Computed values

- ordered CdI0.5Cl1.5 (Cm): r2SCAN+rVV10 (remark: without LO-TO splitting) top zone-centre optical mode 226 cm^-1
- MgBeZn2S4 (R3m): LAK (remark: doubtful: it includes the strain energy of another functional's geometry) enthalpy of formation -1.23 eV atom⁻¹
- CdHgBi2As2 (Pm): DFT-PBEsol atomic volume 25.9 Å³/atom
- InGa2Al3As6 (P3m1): DD-r2SCANH theoretical minimum vertical band gap 1.514 eV
- SrAg2PbCl6 (R-3): DFT (LDA) (remark: doubtful) hole effective mass (harmonic mean over directions) 2.458 m0
- CaRh2GaSi (I4mm), at p = 5 GPa: DFT-HSE06 (remark: without LO-TO splitting) top zone-centre optical mode 393 cm^-1
- kesterite CZTS, biaxial ε∥ = -2.4%, (001) plane: DFT-r2SCAN (remark: without LO-TO splitting) top zone-centre optical mode 355 cm^-1; vs expt.: unstrained Cu2ZnSnS4 (I-4): highest zone-centre phonon = 352 cm⁻¹ (single crystal, polarised Raman scattering)
- CaF2 (Fm-3m), +2% biaxial strain in the (110) plane: DFT-PBEsol frequency of the lowest Γ-point optical mode (negative values denote imaginary frequencies) 214.5 cm^-1, orientation-averaged phonon thermal conductivity at 300 K 6.292 W/(m·K), lattice thermal conductivity (κxx + κyy + κzz)/3 at 300 K with one isotope per element 6.312 W/(m·K); vs expt.: unstrained CaF2 (Fm-3m): thermal conductivity = 9.71 W/(m K) (298 K)
- CsLi2F3 (I4/mmm): PET-MAD-S 1.6 (machine-learned potential) enthalpy of formation -3.04 eV atom⁻¹
- Ga5N4As (Imm2): DFT-PBEsol atomic volume 13.1 Å³/atom
- 18R-zinc sulfide: DFT-HSE06 theoretical minimum vertical band gap 3.399 eV; vs expt.: ZnS (β, F-43m): band gap = 3.6 eV (0 K)
- palladium silicide (Fm-3m): rev-vdW-DF2 theoretical Eg 0.00 eV; vs expt.: Pd2Si (P-62m): band gap = 0 eV (a metal, no gap)
- SrPt2Ag3 (P6/mmm): BEEF-vdW frequency of the lowest Γ-point optical mode (negative values denote imaginary frequencies) 43.29 cm^-1
- BaCd2F6 (Immm): HSE06+BSE lowest direct exciton binding energy 0.951 eV, 589 nm refractive index with excitonic contributions included 1.665
- PbSnSSe (R-3m), -3% biaxial strain in the (0001) plane: r2SCAN+rVV10 atomic volume 25.7 Å³/atom
- ordered In0.25Ga0.75As0.75P0.25 (Pm): DFT-r2SCAN frequency of the lowest Γ-point optical mode (negative values denote imaginary frequencies) 56.38 cm^-1
- LaTiAu2Ga (I-4m2): DFT-HSE06 theoretical Eg 0.00 eV
- Sn2ZrF8 (C2/m), biaxial ε∥ = +1.2%, (001) plane: rVV10 atomic volume 17.3 Å³/atom
- ordered CdS0.2Se0.6Te0.2 (R3m), -1.2% [11-20] uniaxial strain: PBE0+SOC theoretical Eg 1.10 eV
- MgHfGeO5 (Cmc2_1): MACE-MPA-0 (machine-learned potential) Voigt–Reuss–Hill shear modulus 62.53 GPa, modulus of elasticity (Hill average) 161.2 GPa, highest Γ-point phonon frequency of the simulation cell 723.4 cm^-1, enthalpy of mixing ΔH_mix from the Cmcm end members MgGe2O5 and MgHf2O5 41.89 meV atom⁻¹, isotropic Poisson ratio (VRH) 0.289, longitudinal wave speed cL in a polycrystal 5.929 km s⁻¹
- Pt3PdSi2 (C222): HSE12s frequency of the lowest Γ-point optical mode (negative values denote imaginary frequencies) 86.53 cm^-1
- W8Hg (I4/mmm): HISS theoretical Eg 0.00 eV
- indium(I) iodide (Cmcm): DD-RSH-CAM theoretical Eg 2.02 eV
- MgZn3Hg2O6 (Pm): DFT-r2SCAN atomic volume 12.0 Å³/atom